r²SCAN predicts that Li6Mn2O7 (P-1, #2) has a calculated VBM–CBM gap of 2.44 eV.

HSE gives Pb15CrS48 (Cm, #8) a calculated VBM–CBM gap of 1.16 eV.

r²SCAN gives LiSi (I41/a) a calculated VBM–CBM gap of 0.00 eV.

Measurements on V2GeN (P63/mmc) find a band gap of 0 eV (metallic, no gap). GGA-PBEsol predicts that V2GeN (P63/mmc) has a calculated VBM–CBM gap of 0.00 eV.